PBEsol predicts that Nb₅VMo₂ (C2) (remark: without LO-TO splitting) has an ω_max(Γ) of 250 cm-1. HSE06 gives In₃BN₂P₂ (P4̄m2) (-0.75% equibiaxial strain in (001)) (remark: without LO-TO splitting) an ω_max(Γ) of 670 cm-1. r²SCAN+D3(BJ)-ATM+SOC gives ZrIrCu (Cmcm) (under 20 GPa) a cell volume per atom of 14.9 Å^3/atom. HISS predicts that Hf₂RuAl₃ (R3̄m) has a cell volume per atom of 16.6 Å^3/atom. HSE12s gives ScGe₂ (Cmcm) (+2% equibiaxial strain in (001), other strain components zero) a density of states within about 0.2 eV of the Fermi energy of 0.377 states/eV per atom, a ΔE vs. the undeformed cell of 8.722 meV/atom and a direction-averaged in-plane stress σip (positive for tension) of 3.638 GPa. HSE06 predicts that TlAlS₂ (I4̄m2) has a cell volume per atom of 23.2 Å^3/atom. PBEsol predicts that RbClF₂ (R3̄m) has a cell volume per atom of 25.9 Å^3/atom. LDA gives Cu₂SiSe₃ (Imm2) an enthalpy of formation of -0.28 eV per atom. r2SCAN gives In₂Ga₂N₃Sb (R3m) (under 8 GPa) a ΔV/V0 of -6.495 %. PBEsol gives In₄N₂PAs (P3m1) a softest optical mode frequency at q = 0 (negative if unstable) of 31.96 cm-1. Experiment gives unstrained Ag3AuSe2 (I4132) a volume of 20.62 Å³/atom (diffraction). PET-MAD-S 1.6 (machine-learned potential) predicts that Ag₃AuSe₂ (R32) (+2% strain applied along the [112̄0] axis) has a cell volume per atom of 22.5 Å^3/atom. SevenNet-0 (machine-learned potential) predicts that In4AlGaN6 (Pm) has a cell volume per atom of 14.4 Å^3/atom.